Simulation summary

rhombohedral PdSb6P (R-3m, #166) by DFT-LDA → volume 24.0 Å³/atom
hexagonal LaCuSi (P-6m2, #187) by r2SCAN+rVV10 → volume 21.2 Å³/atom; vs measured: LaCuSi (P63/mmc): volume 21.41 Å³/atom (diffraction)
MnBr2 (I-42d) by r2SCAN+U → volume 33.1 Å³/atom
orthorhombic PbI2 (lead diiodide) (Pnnm, #58) by r2SCAN+rVV10 → volume 43.7 Å³/atom; vs measured: PbI2 (R-3m): volume 41.84 Å³/atom (diffraction)
orthorhombic Sm2SiO4Te (Pbcm, #57) by r2SCAN meta-GGA → volume 15.5 Å³/atom; vs measured: volume 15.22 Å³/atom (diffraction)
tetragonal Li2BeSiS4 (P-42m, #111) by r2SCAN meta-GGA → volume 17.6 Å³/atom
hexagonal YMgGa (P-62m, #189) by r2SCAN meta-GGA → volume 22.5 Å³/atom; vs measured: volume 22.47 Å³/atom (293 K, diffraction)
Li3InP2 (I-42d) by r2SCAN meta-GGA → volume 18.1 Å³/atom
rhombohedral LaCoBe2 (R3m, #160) by r2SCAN+rVV10 → volume 15.8 Å³/atom
monoclinic BiBrF2 (C2/m, #12) by optB86b-vdW → volume 22.1 Å³/atom
monoclinic NaNbMoO6 (P2_1, #4) by r2SCANh → volume 12.6 Å³/atom
monoclinic RbGeICl2 (Cm, #8) by r2SCAN+rVV10 → volume 34.7 Å³/atom
monoclinic Tl2Cr2O7 (thallium(I) dichromate) (C2/c, #15) by r2SCAN+rVV10 → volume 16.1 Å³/atom; vs measured: Tl2Cr2O7 (P-1): volume 16.72 Å³/atom (diffraction)
ScCBr (C2/m) by r2SCAN+rVV10 → volume 18.5 Å³/atom
orthorhombic SrCuScS3 (Cmcm, #63) by r2SCAN meta-GGA → volume 20.1 Å³/atom
rhombohedral TeCl6 (R-3, #148) by rev-vdW-DF2 → volume 27.2 Å³/atom
rhombohedral Ca2GeI6 (R-3, #148) by r2SCAN+rVV10 → volume 38.7 Å³/atom
RbAgCd3Te4 (Cm) by r2SCAN+rVV10 → volume 34.5 Å³/atom
hexagonal BaPd3Ga2 (P6/mmm, #191) by r2SCAN meta-GGA → volume 19.3 Å³/atom
trigonal RbInMo2O8 (rubidium indium molybdate) (P-3, #147) by r2SCAN meta-GGA → volume 18.5 Å³/atom; vs measured: RbInMo2O8 (P-3m1): volume 18.62 Å³/atom (diffraction)
tetragonal Cs2Mg4In2P3 (I4/mmm, #139) by DFT-LDA → volume 28.0 Å³/atom
rhombohedral NaSn3As4 (R-3m, #166) by r2SCAN meta-GGA → volume 24.1 Å³/atom
tetragonal Ba2FeTaO6 (barium iron tantalate) (P4/mmm, #123) by r2SCAN meta-GGA → volume 13.4 Å³/atom
orthorhombic Na5Li4Ta3S12 (Pmn2_1, #31) by r2SCAN meta-GGA → volume 24.8 Å³/atom